{"compound": "trigonal InScNP", "space_group": "P3m1", "method": "LDA (VWN)", "calculated minimum direct band gap [eV]": 0.881}
{"compound": "rhombohedral lead zirconium oxide Pb4ZrO6", "space_group": "R-3c", "method": "RPBE", "calculated minimum direct band gap [eV]": 1.644}
{"compound": "CuAu-ordered Ga2AsP", "method": "r2SCAN+D3(BJ)", "calculated minimum direct band gap [eV]": 1.640, "expt.": "GaP0.5As0.5 (alloy, F-43m): smallest direct gap 2.04 eV (polycrystal, 1e+17 carriers per cm³, 300 K, electroreflectance)"}
{"compound": "tetragonal lead hafnium tin oxide Pb2HfSnO6", "space_group": "P4/mmm", "system": "at p = 5 GPa", "method": "PBEsol", "calculated minimum direct band gap [eV]": 2.364}
{"compound": "zinc-blende ZnS", "method": "GW (G0W0@LDA)", "calculated minimum direct band gap [eV]": 3.438, "expt.": "band gap 3.7 eV (zincblende, 300 K)"}
{"compound": "rhombohedral lithium silver nitride Li7Ag2N3", "space_group": "R-3m", "system": "+5.4% [1-100]/[0001] shear strain", "method": "GW (G0W0@PBE)", "calculated minimum direct band gap [eV]": 1.512}
{"compound": "trigonal Ga4SeS3", "space_group": "P3m1", "system": "under biaxial strain of -2.4% in the (0001) plane, other dimensions fixed", "method": "r2SCAN+D3(BJ)", "calculated minimum direct band gap [eV]": 2.529}
{"compound": "monoclinic CuMn2AsSe4", "space_group": "Cm", "system": "+2% (001) biaxial strain", "method": "PBEsol", "calculated minimum direct band gap [eV]": 0.248}
{"compound": "rhombohedral cesium lead chloride Cs4PbCl6", "space_group": "R-3c", "method": "HSEsol", "calculated minimum direct band gap [eV]": 5.240, "expt.": "optical gap 4.17 eV (polycrystal, optical absorption)"}
{"compound": "rhombohedral lanthanum indium scandium oxide LaInSc2O6", "space_group": "R3", "method": "PW91", "calculated minimum direct band gap [eV]": 3.265}
{"compound": "monoclinic YGa2BN4", "space_group": "Pm", "method": "mBJ", "calculated minimum direct band gap [eV]": 3.087}
{"compound": "monoclinic GeSi2O6", "space_group": "C2", "system": "-2% (001) biaxial strain", "method": "HSE06@PBE", "calculated minimum direct band gap [eV]": 6.898}
{"compound": "rutile (titanium dioxide)", "system": "+2.25% (001) biaxial strain", "method": "GFN1-xTB (tight binding)", "calculated minimum direct band gap [eV]": 1.545, "expt.": "unstrained TiO2 (rutile, P42/mnm): smallest direct gap 3.2 eV"}
{"compound": "tetragonal scandium aluminum nitride Sc2AlN3", "space_group": "I4/mmm", "system": "[110] axis strained uniaxially by +3%", "method": "optB86b-vdW", "calculated minimum direct band gap [eV]": 0.368}
{"compound": "orthorhombic GeSiO4", "space_group": "Cmmm", "system": "at p = 8 GPa", "method": "GW (G0W0@PBE)", "calculated minimum direct band gap [eV]": 5.575}
{"compound": "BaAlBO3F2", "space_group": "P-62c", "system": "-0.75% uniaxial strain along [0001]", "method": "WC", "calculated minimum direct band gap [eV]": 6.464, "expt.": "unstrained BaAlBO3F2 (P-62c): optical gap 7.52 eV (UV absorption edge)"}